Cd2Zr2P3Cl3 (space group C2/m); optB88-vdW; calculated VBM–CBM gap 0.80 eV
Ag2F13Na3V2 (space group C2/m, monoclinic); PBE+U; maximum local spin moment 1.030 μB
AlGa2N3 (space group I-4m2, tetragonal); GW (G₀W₀@PBE); calculated VBM–CBM gap 3.81 eV; vs measured: AlGa2N3 (alloy, P63mc): band gap = 4.09 eV (film, photoluminescence peak)
Al8As10GaIn (space group Cm, monoclinic); PBEsol; calculated direct band gap 1.137 eV
cinnabar-type mercury selenide, biaxial ε∥ = +3%, (10-10) plane; PBEsol; volume per atom 26.2 Å³ per atom; vs measured: unstrained HgSe (F-43m): volume = 28.07 Å³/atom (diffraction)
CdMgTe2 (space group R3m, rhombohedral), under biaxial strain of +1.5% in the (0001) plane, other dimensions fixed; PET-OMat-S (machine-learned potential); strain energy 4.046 meV per atom; average in-plane normal stress (+ tensile, − compressive) 1.167 GPa
tin monoxide, two-dimensional (2D) nanosheet, +3% uniaxial strain along the shortest lattice vector; r2SCAN; harmonic average of the effective mass of holes over crystal directions 2.914 m0; strain energy -0.015 meV per atom; uniaxial membrane stress (negative in compression) 0.059 N/m
PdPtSi2 (space group Pmn21, orthorhombic), under 3 GPa; r2SCAN; volume per atom 14.7 Å³ per atom
Al4GdNi (space group Cmcm, orthorhombic); PBE+U; cell length a 4.081 Å; lattice parameter b 15.52 Å; unit-cell parameter c 6.635 Å; vs measured: a = 4.086, b = 15.52, c = 6.612 Å (single crystal, 293 K, single-crystal X-ray diffraction, on the paper's own axes)
B1 silver chloride, under 1 GPa; PBE; electron effective mass m* 0.27 m0; vs measured: AgCl (Fm-3m) at ambient pressure: electron mass = 0.43 m_e
rock-salt lead selenide (space group Fm-3m, cubic), initially in the B1 phase; LDA; calculated VBM–CBM gap 0.26 eV; vs measured: band gap = 0.28 eV (direct)
O6Ti3V (space group Pm, monoclinic); PET-OMat-S (machine-learned potential) (remark: doubtful: it relaxed to a cell whose proportions differ from the given one's by over 8%; without LO-TO splitting); maximum zone-center phonon frequency (no LO-TO splitting) 603 cm⁻¹
AsS3Tl3 (space group R3m, rhombohedral); GLLB-SC; harmonic average of the effective mass of holes over crystal directions 0.465 m0
SiSn2GeO8 (space group Cmm2); LDA; ΔHf -2.23 eV/atom
Au2PbSe4Zr (space group Imm2, orthorhombic); MACE-MPA-0 (machine-learned potential) (remark: doubtful: it relaxed to a cell whose proportions differ from the given one's by over 8%); volume per atom 25.9 Å³ per atom
nickel monosilicide (space group Pmmn, orthorhombic), -0.75% axial strain in the [100] direction; r2SCAN (remark: without LO-TO splitting); maximum zone-center phonon frequency (no LO-TO splitting) 420 cm⁻¹; vs measured: NiSi (Pnma): highest zone-centre phonon = 398 cm⁻¹ (film, Raman scattering at room temperature)